With DFT-HSE06, we obtain for an AgCl(11$\bar{2}$0) slab in R3m, #160 (8.4 Å thick) a calculated smallest direct gap of 3.015 eV. As measured, bulk AgCl (Fm-3m) has a smallest direct gap of 5.15 eV.

Calculations on the (010) surface of Na2PtS2 in Immm (9.9 Å film) with DFT-HSE06 yield a calculated smallest direct gap of 1.458 eV.

With DFT-HSE06, we obtain for a Ga$_{3}$Al$_{2}$P$_{4}$Sb(11$\bar{2}$0) slab in R3m, #160 (7.9 Å thick) a calculated smallest direct gap of 1.869 eV.

With GW (G₀W₀@r²SCAN), we obtain for a two-dimensional (2D) nanosheet of SbS$_{2}$ in C2/m, #12 (2-layer slab) a calculated smallest direct gap of 2.342 eV.

With HISS, we obtain for the (110) surface of MgCdSSe in P4/mmm (13.6 Å film) a calculated smallest direct gap of 2.051 eV.

Calculations on a sheet of TaMo3ReS10 in Cm (1 layer) with rVV10 yield a calculated smallest direct gap of 0.766 eV.

With HSEsol, we obtain for a two-dimensional (2D) nanosheet of W$_{2}$SeTe$_{3}$ in Cm, #8 (4-layer slab) a calculated smallest direct gap of 0.789 eV.

With HISS, we obtain for SiGe in P4$_{1}$22, #91 a calculated smallest direct gap of 1.202 eV.

Calculations on a RbCuO$_{2}$(100) slab in Cmcm, #63 (9.7 Å thick) with HISS yield a calculated smallest direct gap of 3.742 eV.

With DFT-HSE06, we obtain for In4GaAs4Sb in Imm2 a calculated smallest direct gap of 0.200 eV.

Calculations on a bialkali antimonide CsK$_{2}$Sb(110) slab (9.1 Å thick) with SCAN+rVV10 yield a calculated smallest direct gap of 0.446 eV. In the lab, CsK2Sb (cubic, AlCu2Mn type, Fm-3m) shows a band gap of 1.0 eV (p-type).

Calculations on a sheet of Pt3Se4Te2 in Cm (2 layers) with HSE06+D3(BJ) yield a calculated smallest direct gap of 0.604 eV.

Calculations on a Fr2NaAlCl6(110) slab in Fm-3m (14.6 Å thick) with DFT-r2SCAN yield a calculated smallest direct gap of 4.389 eV.

Calculations on a RbMgSbBr$_{6}$(11$\bar{2}$0) slab in P312, #149 (3.5 Å thick) with DFT-HSE06 (remark: doubtful: the cell's symmetry or starting geometry may have kept it from a lower structure) yield a calculated smallest direct gap of 2.865 eV.

Calculations on CaBiBS4 in C2/m with HSE06+D3 yield a calculated smallest direct gap of 2.730 eV.

With DFT-PBEsol, we obtain for a Bi$_{3}$GaO$_{6}$(001) slab in P2$_{1}$/c, #14 (12.2 Å thick) a calculated smallest direct gap of 2.217 eV.

Calculations on a SrZnO$_{2}$(010) slab in Pnma, #62 (5.0 Å thick) with HSE12 yield a calculated smallest direct gap of 2.928 eV. As measured, SrZnO2 (Pnma) has a band gap of 3.95 eV (nanostructure, optical absorption edge).

Calculations on the (010) surface of InGaAl3P5 in Imm2 (7.8 Å film) with DFT-HSE06 yield a calculated smallest direct gap of 2.415 eV.

Calculations on a ScCuSe$_{2}$(110) slab in C2/m, #12 (11.1 Å thick) with HSE12s yield a calculated smallest direct gap of 2.312 eV.

With DFT-r2SCAN, we obtain for a Pb$_{2}$O$_{3}$(001) slab in Pnma, #62 (8.8 Å thick) a calculated smallest direct gap of 1.081 eV.

With optPBE-vdW, we obtain for a Li$_{2}$PbGeSe$_{4}$(100) slab in I$\bar{4}$2m, #121 (10.3 Å thick) a calculated smallest direct gap of 1.710 eV.

With DFT-HSE06, we obtain for a (110) thin film of TiNiGe (thickness t ≈ 8 Å (ordered-cell indices)) a calculated smallest direct gap of 0.526 eV.

Calculations on a SrMgGe(001) slab in Pnma, #62 (4.2 Å thick) with HISS yield a calculated smallest direct gap of 0.732 eV.

With DFT-HSE06, we obtain for a TlHgCl$_{3}$(100) slab in Pnma, #62 (9.1 Å thick) a calculated smallest direct gap of 3.822 eV. When bulk TlHgCl3 (Pnma) is measured, the band gap is 2.74 eV (single crystal, 292 K, optical absorption edge).